First-principles data

Task: estimate the PET-MAD-S 1.6 (machine-learned potential) result for TiMoReS6 (Cm) (remark: doubtful: it includes the strain energy of another functional's geometry).
Answer: enthalpy of formation -0.99 eV atom⁻¹

Task: estimate the HSEsol result for Mn incorporated on the Mo sublattice (MnMo) (4-fold site) in MoRuCoSi<sub>3</sub> (R3m) (on 1 of 6 sublattice sites).
Answer: DOS near E<sub>F</sub> (about ±0.4 eV) 0.235 states/eV per atom

Task: estimate the r²SCAN result for Sc<sub>3</sub>Rh<sub>2</sub>In<sub>3</sub> (P-62m).
Answer: DOS near E<sub>F</sub> (about ±0.4 eV) 0.583 states/eV per atom

Q: What does r²SCAN give for ZrSc<sub>2</sub>RhCu<sub>2</sub>Al<sub>3</sub> (Amm2)?
A: The DOS near E<sub>F</sub> (about ±0.4 eV) is 0.623 states/eV per atom and the ΔE<sub>mix</sub> vs. P-62m Zr<sub>3</sub>RhCu<sub>2</sub>Al<sub>3</sub> and P-62m Sc<sub>3</sub>RhCu<sub>2</sub>Al<sub>3</sub> is 12.75 meV per atom.

Task: estimate the HSE result for the (001) surface of ScZnIn2 (Cmcm) (7.4 Å film) (remark: doubtful).
Answer: DOS near E<sub>F</sub> (about ±0.2 eV) 0.506 states/eV per atom

Task: estimate the GGA-PBEsol result for Co<sub>3</sub>Pt<sub>4</sub>Cu (P4/mmm).
Answer: B<sub>0</sub> 244 GPa

Task: estimate the r²SCAN+rVV10 result for a neutral Pd vacancy (site 1 of 5) in Y3Pd12Ag (P4/mmm) (32-atom cell, from the pure elements) (remark: doubtful: it includes the strain energy of another functional's geometry).
Answer: formation energy 1.82 eV

Q: What does SevenNet-0+D3(BJ) (machine-learned potential) give for Hf<sub>2</sub>Zr<sub>3</sub>S<sub>7</sub>Se<sub>3</sub> (Cm)?
A: The volume per atom is 22.3 Å^3/atom.

Task: estimate the GGA-PBEsol result for a (100) slab of Ti<sub>2</sub>Ru<sub>3</sub>Ni<sub>2</sub>Al<sub>3</sub> (C2/m) (11.9 Å thick film).
Answer: WF 3.82 eV

Task: estimate the r²SCAN result for the (11-20) surface of FeCo2Ni4 (R3m) (6.1 Å film).
Answer: total magnetic moment per atom 1.42 μB/atom

Task: estimate the HSEsol result for Zn<sub>2</sub>GaPN<sub>4</sub> (I-4).
Answer: computed smallest valence-to-conduction band gap at the same k-point 4.373 eV and directionally averaged hole effective mass (harmonic mean) 0.978 m0

Task: estimate the r²SCAN result for La substituting for Sr (9-fold site) in SrGe2 (Pnma) (1 in 8).
Answer: lattice parameter a 8.653 angstrom, unit-cell parameter b 6.592 angstrom, c lattice constant 11.21 angstrom, mean distance between the dopant and its 9 nearest neighbours 3.278 angstrom and ΔV<sub>atom</sub>/V<sub>atom</sub> -1.714 %

Q: What does r²SCAN+rVV10 give for Ca incorporated on the Ag sublattice (CaAg) (site 4 of 4) in Ag<sub>4</sub>CdGe<sub>2</sub>S<sub>7</sub> (Cc) (on 1 of 8 sublattice sites) (remark: doubtful: a missing or small moment may come from starting with too little spin, or none)?
A: The computed occupied-unoccupied gap is 0.000 eV.

Q: What does PET-MAD-S 1.6 (machine-learned potential) give for a neutral Zn antisite on the Cd site (ZnCd) in CdZn<sub>3</sub>S<sub>3</sub>Se (Amm2) (32-atom simulation cell, with respect to the elemental phases)?
A: The formation energy is -0.60 eV.

Q: What does MS-B86bl give for a (100) slab of AgPS (Pnma) (17.7 Å thick film)?
A: The computed E<sub>g</sub> is 0.32 eV.

Task: estimate the GGA-PBEsol result for a (010) slab of MgHgS<sub>2</sub> (Pna2<sub>1</sub>) (12.2 Å thick film).
Answer: surface energy 0.38 J/m2

Task: estimate the PBEsol+DMFT result for Ni3Sb4O6F6 (I-43m) (remark: not the ground state).
Answer: largest paramagnetic-state d-shell local moment at long times 1.913 μ_B and largest equal-time local magnetic moment of any d shell 1.936 μ_B

Task: estimate the MS-B86bl result for S incorporated on the Se sublattice (SSe) (site 1 of 2) in Nb<sub>2</sub>MoSe<sub>2</sub>Te<sub>4</sub> (P3m1) (on 1 of 8 sublattice sites) (remark: doubtful: the cells may differ in a second way, such as a distortion that only some of them made, so their differences needn't come from the stated change).
Answer: DOS near E<sub>F</sub> (about ±0.4 eV) 0.630 states/eV per atom

Task: estimate the HSE result for a neutral native O interstitial (O<sub>i</sub>) in Ag<sub>3</sub>MnP<sub>2</sub>O<sub>8</sub> (P-1) (42 atoms/cell).
Answer: max. displacement of host atoms 0.401 angstrom

Task: estimate the r²SCAN+D3(BJ) result for CdSn<sub>5</sub>O<sub>6</sub> (Pm).
Answer: lattice parameter a 6.018 angstrom, unit-cell parameter b 3.829 angstrom, c lattice constant 8.923 angstrom, ρ<sub>calc</sub> 6.522 g/cm³, mean nearest-neighbour (NN) spacing 2.159 angstrom and cell angle beta (conventional cell) 96.69 °

Q: What does r²SCAN give for a neutral vacancy on the S sublattice (VS) in Cd<sub>3</sub>STe<sub>2</sub> (Imm2) (30 atoms/cell)?
A: The avg. 1NN radial relaxation around the defect (+ outward, − inward) is -0.187 angstrom and the max. displacement of host atoms is 0.868 angstrom.

Q: What does rMS-RPBEl give for a neutral Ru vacancy (12-fold site) in Ru2Si (C2/m) (36-atom cell)?
A: The DOS near E<sub>F</sub> (about ±0.4 eV) is 0.629 states/eV per atom.

Task: estimate the PET-OMat-S (machine-learned potential) result for Ge incorporated on the Ga sublattice (GeGa) in Y<sub>4</sub>Cu<sub>2</sub>ZnGa (R-3m) (on 1 of 4 sublattice sites).
Answer: ΔE<sub>sub</sub> -0.45 eV

Q: What does SevenNet-0 (machine-learned potential) give for a (100) slab of Sr<sub>2</sub>Cu<sub>2</sub>CoO<sub>2</sub>Se<sub>2</sub> (I4/mmm) (7.8 Å thick film)?
A: The surface energy is 0.59 J/m2.

Task: estimate the DFT-LDA result for the (110) surface of InGeI3 (Cmcm) (8.3 Å film).
Answer: ionisation energy 5.89 eV

Q: What does rev-vdW-DF2 give for a neutral Bi antisite on the Hf site (BiHf) in Hf<sub>6</sub>PtBi (Pm-3) (32 atoms/cell)?
A: The DOS near E<sub>F</sub> (about ±0.4 eV) is 0.865 states/eV per atom.

Task: estimate the r²SCAN result for a neutral vacancy on the Cu sublattice (VCu) in Heusler TiCu<sub>2</sub>In (32-atom simulation cell, with respect to the elemental phases).
Answer: formation energy 0.44 eV

Q: What does r²SCAN+rVV10 give for CaF2-type cobalt disilicide?
A: The volume per atom is 12.4 Å^3/atom.
As measured, it has a volume of 12.87 Å³/atom (diffraction).

Task: estimate the HSE result for Fr<sub>4</sub>Mg<sub>2</sub>Se<sub>3</sub>S (Cm).
Answer: ρ<sub>calc</sub> 5.249 g/cm³, mean nearest-neighbour (NN) spacing 3.005 angstrom, lattice parameter a 16.29 angstrom, unit-cell parameter b 6.785 angstrom, c lattice constant 7.745 angstrom and cell angle beta (conventional cell) 116.6 °

Q: What does HSE give for Fe substituting for Pd in A15 V3Pd (Pm-3n) (12.5% Fe)?
A: The DOS near E<sub>F</sub> (about ±0.4 eV) is 0.806 states/eV per atom.

Q: What does DFT-LDA give for a two-dimensional crystal of CaZnAsCl?
A: The ionisation energy is 5.09 eV.

Task: estimate the GGA-PBEsol result for Ge incorporated on the In sublattice (GeIn) (site 1 of 4) in In<sub>4</sub>Al<sub>3</sub>P<sub>6</sub>As (R3m) (on 1 of 12 sublattice sites) (remark: doubtful).
Answer: total spin magnetic moment of the cell 0.260 μ_B and maximum spin magnetic moment on a single atom 0.035 μ_B